Compound & Symmetry & lab value & Theory & V/N [Å³/atom] \\
\hline
Au2SnSb & R3m & - & MACE-MPA-0 (machine-learned potential) & 24.5 \\
WNa$_{2}$O$_{4}$ & #148 & WNa2O4 (Fd-3m): volume 13.59 Å³/atom (298 K, diffraction) & MACE-MPA-0 (machine-learned potential) & 19.6 \\
ZnSnHfN & #63 & - & SOGGA11 & 18.9 \\
ordered NiSi$_{0.125}$Ge$_{0.875}$ & #146 & - & r2SCAN meta-GGA & 12.6 \\
RhMoO5 & Pmma & - & MACE-MPA-0 (machine-learned potential) & 12.0 \\
BiSc$_{5}$Se$_{4}$ & #71 & - & GGA-PBEsol & 20.9 \\
Ga$_{3}$NiCo$_{2}$ & #123 & - & GGA-PBEsol & 11.6 \\
NiHf$_{2}$GeSi & #12 & - & GGA-PBEsol & 15.6 \\
In$_{3}$ZnAu$_{2}$Y$_{2}$Ca & #44 & - & HSE06 hybrid DFT & 23.0 \\
NiCoWTi & #47 & - & MACE-MPA-0 (machine-learned potential) & 13.2 \\
Sn$_{2}$Pb$_{3}$S$_{3}$Se$_{2}$ & #107 & - & HSE06 hybrid DFT & 27.3 \\
CoCr2Se4 & C2/m & - & MACE-MPA-0 (machine-learned potential) & 18.5 \\